Calculated properties

DFT-r2SCAN run on In4GaAsSb4 [Imm2], +0.8% equibiaxial strain in (001) finished: mean atomic volume = 32.8 Å³ per atom
DFT-PBEsol run on Pb2CdSSe2 [I4mm] finished: mean atomic volume = 25.5 Å³ per atom
PET-MAD-S 1.6+D3(BJ) (machine-learned potential) run on C8H7BrO2Ru [P-1], at 6 GPa finished: mean atomic volume = 9.1 Å³ per atom; vs experiment: C8H7BrO2Ru (P-1) at ambient pressure: volume 12.71 Å³/atom (298 K, diffraction)
DFT-PBEsol run on MgAg2Cd [P4/mmm] finished: mean atomic volume = 17.9 Å³ per atom; vs experiment: MgAg2Cd (Fm-3m): volume 18.29 Å³/atom (diffraction)
DFT-PBEsol run on TiSn3S6Se2 [C2], at a pressure of 1 GPa finished: mean atomic volume = 22.5 Å³ per atom
optB88-vdW run on Mg4CdHgS6 [P2/m] finished: mean atomic volume = 19.2 Å³ per atom
DFT-PBEsol run on MnFeZn4 [Immm] finished: mean atomic volume = 12.9 Å³ per atom
HISS run on schneiderhöhnite (Fe4As5O13) (remark: not the ground state) finished: mean atomic volume = 13.6 Å³ per atom; vs experiment: volume 13.43 Å³/atom (diffraction)
DFT-r2SCAN run on Ag3TlGa2Te6 [I-4] finished: mean atomic volume = 32.2 Å³ per atom
rev-vdW-DF2 run on SbPOCl8 [Pnma], at a pressure of 1.5 GPa finished: mean atomic volume = 24.2 Å³ per atom; vs experiment: SbPOCl8 (Pnma) at ambient pressure: volume 26.86 Å³/atom (diffraction)
PET-MAD-S 1.6 (machine-learned potential) run on NaLaPb2O6 [P4/mmm] finished: mean atomic volume = 15.0 Å³ per atom
MACE-MPA-0 (machine-learned potential) run on BaPtTeO6 [P312] finished: mean atomic volume = 16.1 Å³ per atom
mBEEF run on V2Sn [I4/mmm], +3% equibiaxial strain in (001) finished: mean atomic volume = 15.9 Å³ per atom
DFT-r2SCAN run on CoAgCuAl [Pmmm] (remark: doubtful: a missing or small moment may come from starting with too little spin, or none) finished: mean atomic volume = 13.0 Å³ per atom
SevenNet-l3i5 (machine-learned potential) run on Hf3Mn2Ag [P4/mmm], at 5 GPa finished: mean atomic volume = 16.7 Å³ per atom
rev-vdW-DF2 run on Mo2ReS4Se2 [Cm], at a pressure of 4 GPa finished: mean atomic volume = 17.3 Å³ per atom
r2SCAN+SOC run on Zr2GeC MAX phase [P63/mmc] finished: mean atomic volume = 16.6 Å³ per atom
PET-MAD-S 1.6 (machine-learned potential) run on Hf6Co4Cu5Au [Amm2], at 4 GPa finished: mean atomic volume = 15.0 Å³ per atom
DFT-PBEsol run on chalcopyrite AgInS2, ε_[110] = -1.5%, uniaxial finished: mean atomic volume = 23.7 Å³ per atom; vs experiment: unstrained AgInS2 (I-42d): volume 24.16 Å³/atom (diffraction)
SG4 run on Hf4Mo [R-3m] finished: mean atomic volume = 20.0 Å³ per atom
optB86b-vdW run on Mo2TiSiC4 [P3m1] finished: mean atomic volume = 12.2 Å³ per atom
mBEEF run on LaAgN [P4/nmm] finished: mean atomic volume = 24.5 Å³ per atom
PET-MAD-S 1.6 (machine-learned potential) run on Nb2VAu2 [I4/mmm] finished: mean atomic volume = 16.9 Å³ per atom
DFT-r2SCAN run on CsY2TlTe4 [P-6m2], +1.2% equibiaxial strain in (0001) finished: mean atomic volume = 37.9 Å³ per atom
DFT-r2SCAN run on PtNi3Ge4 [Pm] finished: mean atomic volume = 14.1 Å³ per atom
r2SCAN+SOC run on SrZnBiF [P4/nmm], +1.5% equibiaxial strain in (001) finished: mean atomic volume = 23.1 Å³ per atom
rVV10 run on C8H7IO2Ru [P-1] finished: mean atomic volume = 12.5 Å³ per atom; vs experiment: volume 12.93 Å³/atom (150 K, diffraction)
DFT-PBEsol run on MnFe3Ni12 [P4/mmm] finished: mean atomic volume = 10.7 Å³ per atom
DFT-r2SCAN run on MgH12TeO9 [R3] finished: mean atomic volume = 8.8 Å³ per atom
SevenNet-l3i5 (machine-learned potential) run on V2N [P4_2/mnm] finished: mean atomic volume = 10.6 Å³ per atom
DFT-r2SCAN run on Nb5Al3C [P6_3/mcm] finished: mean atomic volume = 15.7 Å³ per atom
OFR2 run on Ru7Al [Fm-3m] finished: mean atomic volume = 13.5 Å³ per atom